HSE06+D3 gives delafossite AgInO2 in R-3m a computed electronic band gap of 1.70 eV. In the lab, AgInO2 (R-3m) shows a band gap of 1.92 eV (α, delafossite).

HSE06 hybrid DFT predicts that Ba5Bi5O13 in C2 has a computed electronic band gap of 0.99 eV.

r2SCANh gives Ba2TeO5 in P-1 (no spin) a computed electronic band gap of 4.30 eV.

r2SCAN meta-GGA predicts that Li2ZrTeO6 in R3 has a computed electronic band gap of 3.77 eV. Measurements on it find an optical gap of 4.06 eV (at an unstated temperature).

DD-r2SCANH with spin-orbit coupling gives Sr2Sb2O7 weberite a computed electronic band gap of 4.63 eV. Experiment gives Sr2Sb2O7 (Imma) a band gap of 4.0 eV (weberite).

r2SCAN+U+rVV10 predicts that LaNiB3O7 in Cmme has a computed electronic band gap of 3.88 eV.

HSE06 hybrid DFT gives Na4Ge2Te5 in P-1 a computed electronic band gap of 1.74 eV.

r2SCAN0 gives Ba23Sr8CaO32 in P4/mmm a computed electronic band gap of 4.40 eV.

HSE06 hybrid DFT gives Y2ZnS4 in Pnma a computed electronic band gap of 3.38 eV.

DD-r2SCANH with spin-orbit coupling predicts that Ba3W2O9 in R-3c has a computed electronic band gap of 6.08 eV.

HSE06 hybrid DFT gives Mg3HgTe4 in P-43m a computed electronic band gap of 1.99 eV.

HSE06 hybrid DFT gives CuZn2InSe4 in I-4 a computed electronic band gap of 1.40 eV.

r2SCANh gives Hf2(CN2)N2 in P-3m1 a computed electronic band gap of 3.47 eV.

r2SCAN meta-GGA predicts that Th2Fe3B6 in Cmmm has a computed electronic band gap of 0.00 eV.

HSE06 hybrid DFT gives HfGeO4 in I41/amd a computed electronic band gap of 6.26 eV.

HSE06 hybrid DFT predicts that Cd2Ge2AsP3 in C2 has a computed electronic band gap of 1.35 eV.

HSE06 hybrid DFT gives SrAg2SiS4 in I222 a computed electronic band gap of 1.72 eV. Experimentally, SrAg2SiS4 (tetragonal Ag2BaGeS4 type, I-42m) has a band gap of 2.08 eV (powder, diffuse reflectance).

HSE06 hybrid DFT gives Ca6SnO8 in Fm-3m a computed electronic band gap of 4.91 eV.

HSE06 hybrid DFT predicts that Na2SO3 in P-3 has a computed electronic band gap of 6.46 eV.

HSE06 hybrid DFT predicts that MgHf(BO3)2 in R-3 has a computed electronic band gap of 6.80 eV.

an optimally tuned hybrid with spin-orbit coupling gives Sr3SiO5 in P4/ncc a computed electronic band gap of 6.72 eV.

DD-r2SCANH gives Li2TiSiO5 in P4/nmm a computed electronic band gap of 6.88 eV.

r2SCAN meta-GGA gives cubic BaNbO3 a computed electronic band gap of 0.00 eV.

r2SCAN+rVV10 predicts that In5As3S3 in Cm has a computed electronic band gap of 1.12 eV.

DD-r2SCANH with spin-orbit coupling gives Ba2S3 in I41md a computed electronic band gap of 3.15 eV.

r2SCAN meta-GGA gives Sr3Pt in Pnma (no spin) a computed electronic band gap of 0.00 eV.

r2SCAN+rVV10 gives BaSiSe3 in C2/m a computed electronic band gap of 2.47 eV.

r2SCAN+U predicts that Y2NiF8 in C2/m has a computed electronic band gap of 5.23 eV.

HSE06 hybrid DFT gives NaAgGa2O4 in I-4 a computed electronic band gap of 2.46 eV.

HSE06 hybrid DFT gives ScRhO3 in P21/c a computed electronic band gap of 2.97 eV.

DD-r2SCANH with spin-orbit coupling gives Bi2SeS2 in Pnma a computed electronic band gap of 1.08 eV.

HSE06 hybrid DFT predicts that α-Bi2Ti4O11 has a computed electronic band gap of 3.65 eV. When it is measured, the optical gap is 3.24 eV (monoclinic, powder, UV-Vis diffuse reflectance).